Computed values

Within MACE-MPA-0 (machine-learned potential), Sc3Al3P2O6 in C2/m, monoclinic is found to have a cell volume per atom of 12.9 Å³ per atom. Ga3AlPAs3 in Pmm2 (+1.5% biaxial strain in the (001) plane) was studied in LDA, where its cell volume per atom equals 22.1 Å³ per atom. Within mBEEF, TiSi3C4 in Amm2, orthorhombic ((001) biaxial strain, ε = -1%) is found to have a cell volume per atom of 10.8 Å³ per atom. Within HSE06, Ti2AuB2 in Cmmm, orthorhombic is found to have a cell volume per atom of 11.7 Å³ per atom. In4BiSb3 in I4mm was studied in r2SCAN+D3(BJ), where its cell volume per atom equals 29.3 Å³ per atom. Within r2SCAN, Ba4Pd4Te3Se in Imm2, orthorhombic ((010) biaxial strain, ε = +1%) is found to have a cell volume per atom of 28.8 Å³ per atom. ordered GaAs0.5Sb0.5 in Cm, monoclinic ([100] axis strained uniaxially by +1.5%) was studied in PET-OMat-S (machine-learned potential), where its cell volume per atom equals 27.0 Å³ per atom. CaMgAgY in F-43m was studied in HSE06, where its cell volume per atom equals 26.8 Å³ per atom. Within r2SCAN+D3(BJ)-ATM, MgAl2Se4 in P-42m, tetragonal is found to have a cell volume per atom of 24.9 Å³ per atom. Within GFN1-xTB (tight binding), BeTe in P42/mnm, tetragonal (at 4 GPa) is found to have a cell volume per atom of 21.6 Å³ per atom. Hf2NiAl3 in R-3m, rhombohedral was studied in LDA, where its cell volume per atom equals 15.5 Å³ per atom. Within PET-MAD-S 1.6 (machine-learned potential), HgZn3TeSe3 in Pm, monoclinic is found to have a cell volume per atom of 25.7 Å³ per atom. CaIrO3-type MgGeO3 ((100) biaxial strain, ε = +1%) was studied in TPSS, where its cell volume per atom equals 9.6 Å³ per atom. Experiment gives unstrained MgGeO3 (C2/c) a volume of 10.88 Å³/atom (293 K, diffraction). Within AM05, SnMoGe2 in Pmc21, orthorhombic is found to have a cell volume per atom of 20.1 Å³ per atom. CGe2Si5 in I-42m was studied in r2SCAN, where its cell volume per atom equals 17.7 Å³ per atom. Within HSE06, V2WSi6 in C222, orthorhombic is found to have a cell volume per atom of 12.7 Å³ per atom. RbRaF6 in Pm-3, cubic was studied in PBEsol, where its cell volume per atom equals 17.3 Å³ per atom. Ca4Au4As3P in Cm, monoclinic was studied in PBEsol, where its cell volume per atom equals 21.4 Å³ per atom. ordered MgSe0.5Te0.5 in P3m1, trigonal was studied in LAK, where its cell volume per atom equals 30.4 Å³ per atom. Within LDA, LaSn2 in I41/amd, tetragonal is found to have a cell volume per atom of 29.1 Å³ per atom. Within rVV10, TiPt3S8 in P-3m1, trigonal is found to have a cell volume per atom of 19.5 Å³ per atom. Within PBEsol, BaHg in Pm-3m, cubic is found to have a cell volume per atom of 34.0 Å³ per atom. NiCu5 in P2/m, monoclinic was studied in EAM (force field), where its cell volume per atom equals 11.7 Å³ per atom. Within r2SCAN, BaMnGa2Ge in P4/mmm, tetragonal is found to have a cell volume per atom of 20.8 Å³ per atom. ScInTe2 in R-3m, rhombohedral was studied in BEEF-vdW, where its cell volume per atom equals 32.4 Å³ per atom. ordered Mg0.5Zn0.5O in P4/mmm, tetragonal ([110] axis strained uniaxially by +1.5%) was studied in PBEsol, where its cell volume per atom equals 9.6 Å³ per atom. Within HISS, Pd4Mg3In5 in P-43m, cubic is found to have a cell volume per atom of 21.3 Å³ per atom. Within HSE06+D3(BJ), β-V2O5 in P21/m, monoclinic ((001) biaxial strain, ε = -1.2%) is found to have a cell volume per atom of 11.0 Å³ per atom. In experiments on unstrained V2O5 (Pmmn), the volume is 12.91 Å³/atom (diffraction). Within LDA, PdB in Cmcm, orthorhombic is found to have a cell volume per atom of 10.0 Å³ per atom. TiTaGaAl in Pmmm, orthorhombic was studied in r2SCAN, where its cell volume per atom equals 15.9 Å³ per atom. HgPb2I2Cl2 in Cm was studied in r2SCAN+rVV10+SOC, where its cell volume per atom equals 36.7 Å³ per atom. ZrNbWN3 in P-3m1, trigonal was studied in MS-PBEl, where its cell volume per atom equals 10.9 Å³ per atom.